Computed values

Task: estimate the HSE06 result for PbSiGe<sub>2</sub> (space group Pmm2).
Answer: lowest zone-centre optic mode frequency (negative when imaginary) 42.33 1/cm

Q: What does PBEsol give for Li2HfF6 (space group P-31m) (remark: without LO-TO splitting)?
A: The highest Γ-point phonon frequency is 580 1/cm.

Task: estimate the PET-MAD-S 1.6 (machine-learned potential) result for Zr<sub>6</sub>CO<sub>2</sub> (space group P-31m).
Answer: volume 16 Å^3/atom

Q: What does HSE06 give for MgMnCuPt (space group F-43m) (remark: not the ground state)?
A: The volume is 15 Å^3/atom.

Q: What does r2SCAN+SOC give for MnPt<sub>7</sub> (space group Cmmm)?
A: The average DOS within approximately ±0.2 eV of the Fermi level is 1.008 states/eV per atom, the maximum site-projected spin moment is 4.007 μB and the largest magnitude of the atomic orbital moment μ<sub>L</sub> is 0.028 μB.

Task: estimate the vdW-DF-C09 result for Hf6ScGaN (space group P3m1).
Answer: average DOS within approximately ±0.2 eV of the Fermi level 0.969 states/eV per atom

Task: estimate the r²SCAN result for SrIr<sub>2</sub>B<sub>2</sub> (space group Fddd) (+1.5% equibiaxial strain in (001)).
Answer: volume 16 Å^3/atom
Measurements on unstrained SrIr2B2 (Fddd) find a volume of 15.19 Å³/atom (diffraction).

Task: estimate the r²SCAN result for LiOsCl<sub>6</sub> (space group R-3m) (under 1 GPa pressure).
Answer: volume 28 Å^3/atom